cubic ScTa3C4 (space group Pm-3m) by DFT-r2SCAN -> vF (rms) 8.41 10⁵ m/s
La2CdSnO6 (space group P21/c) by DFT-HSE06 -> theoretical smallest direct band-gap energy Eg,dir 4.20 eV, theoretical Eg (with SOC) 4.19 eV
cubic ZrTc3 (space group Fm-3m) by DFT-PBEsol -> volume 15 Å^3/atom
orthorhombic LuYTe6 (space group Amm2) by r2SCAN+rVV10 -> ρ_calc 7.23 g/cc, decomposition energy (negative if stable) 16 meV per atom, cohesive energy per atom 4.00 eV per atom, D(EF) 0.21 per eV per atom
TlInS2-II (space group R-3m) by r2SCAN with spin-orbit coupling -> Eg (r2SCAN+SOC) 0.84 eV, non-trivial energy gap calculated with r2SCAN 0.00 eV
Fe (space group Im-3m), no spin by DFT-r2SCAN -> ρ_calc 9.14 g/cc, cohesive energy per atom 3.61 eV per atom, D(EF) 2.646 per eV per atom [measured: Fe (Im-3m): density 7.86 g/cm³ (pure), cohesive energy 4.2 eV per atom (heat of atomization)]
PaTaTc2 (space group Fm-3m) by DFT-r2SCAN -> formation enthalpy -0.2 eV per atom
carobbiite (potassium fluoride) by r2SCAN+rVV10 -> formation enthalpy -3.0 eV per atom [measured: formation enthalpy -567.3 kJ/mol (298 K)]
LiGa(CN2)2 (space group C222) by DFT-HSE06 -> theoretical band-gap energy 4.8 eV
2H β-gallium monoselenide by r2SCAN+D4 -> volume 25 Å^3/atom [measured: volume 24.24 Å³/atom (diffraction)]
β-lead(II) tellurite by r2SCAN with spin-orbit coupling -> r²SCAN conduction-band-edge Rashba constant 0.66 eV Å, fraction of the CBM spin texture along a single axis (r2SCAN) 43 %, r2SCAN overall share of conduction-band-edge spins along a single axis 41 %, valence-band-edge valley splitting calculated with r²SCAN 0.000 meV
orthorhombic YBC (space group Cmcm) by DFT-PBEsol -> phonon-limited resistivity along the most conductive direction at 300 K 19.53 μΩ cm, ρ_max/ρ_min over crystal directions 1.54, phonon-limited electrical resistivity at 77 K from the Ziman formula 1.61 μΩ cm, temperature coefficient of resistivity (TCR) due to electron-phonon scattering at 300 K 0.47 % per K, Drude scattering time τ at 300 K 15.6 fs, plasma frequency (PBEsol) 3.62 eV
rhombohedral cesium trifluorostannate (space group R3m) by DFT-HSE06 -> theoretical smallest direct band-gap energy Eg,dir 4.13 eV, theoretical Eg (with SOC) 4.00 eV
zinc-blende ZnSe (space group F-43m) by DFT-r2SCAN -> average electron effective mass 0.13 mₑ [measured: electron mass 0.16 m_e (298 K, density-of-states)]
Ba2CuP2 (space group C2/m) by r2SCAN+rVV10 -> volume 30 Å^3/atom
NbS2Cl2 (space group C2/m), temperature: 300, bands: hse06, carriers: electrons, doping: 19 by strained cells' stresses (r2SCAN+rVV10) -> longitudinal modulus used as AMSET input 56 GPa
Mg2In (space group I41/amd), wavelength: 300, thickness: 10 by DFT-PBEsol -> CIELAB chroma 1, solar-weighted absorptance of a planar surface 13 %, daylight transmittance at a film thickness of 10 nm 18 %, energy width of the hyperbolic regime 0.00 eV, reflectivity difference ΔR between polarisations at λ = 300 nm 2 points
orthorhombic copper germanium telluride (space group Imm2) by r2SCAN+D4 -> formation enthalpy -0.1 eV per atom [measured: Cu2GeTe3 (phase not stated): formation enthalpy -92 kJ/mol (298 K, EMF)]
rhombohedral Ca3SnO (space group R-3m), temperature: 300 by self-consistent phonons (a learned potential corrected by r2SCAN, on DFT's structure as the potential relaxed it when warm) -> static ω_min in the supercell (SCPH, r2SCAN-corrected ML potential, T = 300 K) 45 cm⁻¹, SCPH static frequency of the lowest cell-doubling phonon at 300 K with an r2SCAN-corrected MLIP 45 cm⁻¹, lowest static optical phonon frequency at Γ (SCPH, r²SCAN-corrected potential, 300 K) 71 cm⁻¹, static frequency of the softest zone-centre optic mode, when that mode is polar, from SCPH at 300 K using an r²SCAN-corrected interatomic potential 71 cm⁻¹, anharmonicity measure σ at 300 K from SCPH with an r2SCAN-corrected potential 0.21, volume at 300 K from SCPH with an r2SCAN-corrected machine-learned potential 23.17 Å^3/atom [measured: Ca3SnO (Pm-3m): volume 22.59 Å³/atom (diffraction)]
monoclinic MgCuSn3P5 (space group C2) by r2SCAN+rVV10 -> formation enthalpy -0.2 eV per atom
trigonal Li2CoRhS4 (space group P-3m1), temperature: 300, bands: hse06, carriers: holes, doping: 19 by phonons at Γ and the response to a field (r2SCAN) -> relative permittivity εr (static, AMSET input) 16.6, ħω_po 43 meV
orthorhombic Ca3Pt (space group Cmcm), wavelength: 633, thickness: 10 by DFT-r2SCAN -> minimum principal-axis plasma energy ħω_p,min 2.09 eV, 633 nm reflectivity 62 %, localised surface plasmon Q factor (−ε1/ε2) for 633 nm light 0.64, perceptual lightness L* 82, CIELAB red–green component -2, CIELAB b* 10
BaPbLaF7 (space group Imm2) by DFT-r2SCAN -> volume 16 Å^3/atom
orthorhombic CsMoO2(AsO4) (space group Fddd) by DFT-r2SCAN -> formation enthalpy -1.9 eV per atom